CsYCdSe3 in Cmcm, -2% biaxial strain in the (010) plane
functional: PET-OMAD-S (machine-learned potential)
atomic volume: 29.7 Å³/atom
measured: unstrained CsYCdSe3 (Cmcm): volume = 30.91 Å³/atom (153 K, diffraction)

SnSSe in #9
functional: GLLB-SC
electron effective mass: 0.35 m_e

Ba2TiPbO6 in Amm2, +3.6% biaxial strain in the (100) plane
functional: DFT-PBEsol
longest center-to-vertex distance in the Ti coordination polyhedron: 1.903 Å
strain component in the direction normal to (100): -2.461 %

MnFe2PtGe2 in P3m1
functional: MACE-MPA-0 (machine-learned potential)
enthalpy of formation: -0.16 eV/atom

zirconium tin sulfide ZrSnS$_{4}$, two-dimensional crystal
functional: DFT (LDA)
remark: doubtful: the gap is so narrow that the bands may be crossed or inverted
theoretical energy band gap: 0.09 eV

tantalum niobium oxide Ta$_{3}$NbO$_{10}$ in #6, (001) in-plane biaxial strain of +1.6%
functional: PBE0
theoretical energy band gap: 4.30 eV

indium gallium arsenide InGa$_{3}$As$_{4}$ in #38, +4.5% (001) biaxial strain, out-of-plane dimension fixed
functional: GFN1-xTB (tight binding)
minimum optical phonon frequency ω$_{min}$ at the Γ point (imaginary modes negative): 37.49 cm-1

TaNbP2 in Pmm2, Pmm2 order with 25% unlike pairs
functional: LAK
electronic DOS in a window of about ±0.4 eV centered on the Fermi energy: 0.171 states/eV per atom

CoNiGeSi in #4, (001) in-plane biaxial strain of -0.8%
functional: DFT-PBE
atomic volume: 11.9 Å³/atom

Nd$_{2}$Hf$_{2}$O$_{7}$ pyrochlore
functional: DFT-PBE
atomic volume: 13.9 Å³/atom

intermetallic Co$_{3}$Cu$_{4}$Pt in #156
functional: EAM (force field)
minimum optical phonon frequency ω$_{min}$ at the Γ point (imaginary modes negative): 38.08 cm-1

NaCrS2 in P-3m1
functional: CHGNet 0.3.0 (machine-learned potential)
atomic volume: 18.1 Å³/atom
measured: NaCrS2 (R-3m): volume = 17.67 Å³/atom (4 K, diffraction)

AgTe in F-43m
functional: PET-OMat-S (machine-learned potential)
atomic volume: 31.8 Å³/atom
measured: AgTe (Pnma): volume = 25.74 Å³/atom (diffraction)

SnO2 in P42/mnm, on the lattice of RuO2
functional: DFT-HSE06
theoretical smallest direct gap: 4.463 eV
measured: unstrained SnO2 (rutile, P42/mnm): band gap = 3.7 eV

GeSi7 in Pmm2, at 2 GPa
functional: PET-MAD-S 1.6 (machine-learned potential)
atomic volume: 20.0 Å³/atom

lithium tantalum niobium oxide Li$_{2}$TaNbO$_{6}$ in #148, -1% axial strain in the [1$\bar{1}$00] direction
functional: DFT-PBEsol
theoretical energy band gap: 2.84 eV